{"formula": "Ag4Mg2Ge2Te7S", "sg": "P1", "xc": "DFT-PBEsol", "calculated electronic band gap [eV]": 0.0}
{"formula": "CdI2-type PtSe2", "case": "2D sheet, 2-layer-thick film", "xc": "DFT-PBE", "calculated electronic band gap [eV]": 0.3, "measured": "PtSe2 (1T, P-3m1): optical gap 0.75 eV (few layers, 2 layers, 300 K, spectroscopic ellipsometry)"}
{"formula": "tungsten molybdenum telluride WMoTe4", "sg": "Pm", "case": "2D sheet, 1-layer", "xc": "LDA (VWN)", "D(E_F) [states/eV per atom]": 0.200}
{"formula": "LaY3P4", "sg": "I4/mmm", "xc": "MACE-MPA-0 (machine-learned potential)", "formation energy [eV atom⁻¹]": -1.6}